TaRu [P4/mmm] (at 3 GPa) was studied in PBEsol, where its volume equals 15 Å³ per atom. Experimentally, TaRu (P4/mmm) at ambient pressure has a volume of 15.79 Å³/atom (diffraction).
GaAs [R-3m] was studied in CHGNet 0.3.0 (machine-learned potential), where its shear modulus (VRH average) equals 7.33 GPa, its Young's modulus (Voigt–Reuss–Hill average) equals 20.92 GPa, its C11 equals 77.44 GPa, its C12 equals 45.43 GPa, its C13 equals 34.38 GPa and its C33 equals 55.51 GPa. In the lab, GaAs (F-43m) shows a shear modulus of 48.7 GPa and a Young's modulus of 118 GPa.
AlLuO3 [C2/m] was studied in PBE, where its formation energy per atom equals -3.2 eV/atom.
Within PBE, Cu2Sb [P4/nmm] (+0.75% biaxial strain in the (001) plane) is found to have a lattice strain perpendicular to the (001) planes of -0.648 %.
NiTi5BSi2 [Amm2] was studied in WC, where its volume equals 14 Å³ per atom.
Hf5ZrN6 [P-62m] (+0.75% uniaxial strain along [0001]) was studied in PBE, where its DOS within ~0.4 eV of EF equals 0.273 states/eV per atom, its total energy per atom referenced to zero strain equals 1.042 meV/atom and its uniaxial stress σ (positive in tension) equals 3.590 GPa.
Within PBE0, GaScY2N4 [R-3m] is found to have a calculated min. direct gap of 3.128 eV.
tetrataenite (FeNi) was studied in PBE, where its volume equals 11 Å³ per atom. In the lab, it shows a volume of 11.49 Å³/atom (diffraction).
Within PBEsol, B1 YSe (ε_biax = -1% in the (001) plane) (remark: without LO-TO splitting) is found to have a highest-frequency Γ mode without LO–TO splitting of 227 1/cm.
Within PBEsol, Co6TiGe6 [P6/mmm] (ε_biax = -2.4% in the (11-20) plane) is found to have a DOS within ~0.4 eV of EF of 0.737 states/eV per atom and an average of the two in-plane principal stresses (tension taken as positive) of -11.42 GPa.
Within PBEsol+D3(BJ), InLiO2 [Cmmm] is found to have a volume of 13 Å³ per atom.
Within PBE+D3(BJ), BiPrTe2Cl2 [P4mm] (+0.5% strain applied along the [110] axis) (remark: doubtful: the cells may be in different spin or electronic states, so their differences needn't come from the stated change) is found to have a strain averaged over the two transverse directions of -0.034 %.
Zn3Be2MgSe6 [P31m] was studied in PBE, where its directionally averaged hole effective mass (harmonic mean) equals 0.387 m0.
Within HSE06, MoSSe [P-6m2] (ε_biax = -0.8% in the (0001) plane) is found to have a calculated min. direct gap of 1.365 eV.
An isolated sheet of PtZrS4 was studied in PBEsol, where its IP equals 5.9 eV.
Within optB88-vdW, Ni3Pd3Sn2 [Pmm2] is found to have a DOS within ~0.2 eV of EF of 0.606 states/eV per atom.
HfNbCN [P4/mmm] was studied in PBE, where its DOS within ~0.2 eV of EF equals 0.367 states/eV per atom and its ⟨vF⟩ equals 7.662 10⁵ m/s.
β-SnF2 was studied in PBE, where its volume equals 19 Å³ per atom. Experimentally, it has a volume of 18.11 Å³/atom (diffraction).
Within revPBE+D3, AlInPAs [R3m] is found to have a calculated bandgap energy of 0.8 eV.
MoNbTiSi6 [P2] (ε_biax = +1.5% in the (001) plane) was studied in r2SCAN, where its DOS within ~0.2 eV of EF equals 0.303 states/eV per atom, its total energy per atom referenced to zero strain equals 8.549 meV/atom and its average of the two in-plane principal stresses (tension taken as positive) equals 6.561 GPa.
GeSi3O8 [P321] was studied in MACE-MPA-0 (machine-learned potential), where its volume equals 17 Å³ per atom.
SnCu2Ni [Pmmn] was studied in PBEsol, where its density ρ equals 9.532 g/cm³, its mean nearest-neighbor separation equals 2.580 Å, its lattice parameter a equals 4.275 Å, its cell parameter along the b axis equals 5.238 Å, its lattice constant c equals 4.738 Å and its avg. NN distance at the Ni site (12 neighbors) equals 2.659 Å.
CaZrO3 [P4mm] was studied in HSE06@PBE, where its calculated bandgap energy equals 5.1 eV.
BePb2S2Se [P3m1] was studied in HSEsol, where its calculated bandgap energy equals 0.2 eV.
Within rev-vdW-DF2, hcp Ru [P63/mmc] (+2.25% biaxial strain in the (0001) plane, other dimensions held) is found to have a DOS within ~0.2 eV of EF of 0.844 states/eV per atom, a ⟨vF⟩ of 6.473 10⁵ m/s, a total energy per atom referenced to zero strain of 30.83 meV/atom and an average of the two in-plane principal stresses (tension taken as positive) of 15.00 GPa.
Within LDA, MoNbSe4 [P-6m2] (-3.6% biaxial (0001) strain at constant perpendicular cell length) is found to have a DOS within ~0.2 eV of EF of 0.539 states/eV per atom.
Within TPSS, ordered W0.5Mo0.5 [Ama2] (-1.2% strain applied along the [010] axis) is found to have a calculated bandgap energy of 0.0 eV.
Within PBE, Mn6TiGe6 [P6/mmm] is found to have a lattice parameter a of 5.088 Å and a lattice constant c of 8.106 Å.
Within PBEsol, Nb5C6 [P63/mcm] is found to have a volume of 12 Å³ per atom.
Within HSE06, K2ZrO3 [Pnma] is found to have a calculated min. direct gap of 5.254 eV.
Within r2SCAN, GaInNAs [P3m1] (ε_biax = -1% in the (11-20) plane) is found to have a lattice strain perpendicular to the (11-20) planes of 0.761 %.
Within PBE+U, BiMn3Ag2O8 [R-3m] is found to have a volume of 13 Å³ per atom.